First-principles data

Ba2NiWO6 (Fm-3m) / PBEsol / volume 12.8 Å³ per atom [experimental value: volume = 13.12 Å³/atom (diffraction)]
SnGeS3 (P21/c) / PBE0 / volume 28.2 Å³ per atom [experimental value: volume = 24.47 Å³/atom (diffraction)]
Rb4Ge(P2S6)2 (C2/c) / revTPSS / volume 29.8 Å³ per atom [experimental value: volume = 27.35 Å³/atom (293 K, diffraction)]
InSb2S4Cl (C2/m) / PBEsol / volume 23.8 Å³ per atom [experimental value: volume = 24.32 Å³/atom (293 K, diffraction)]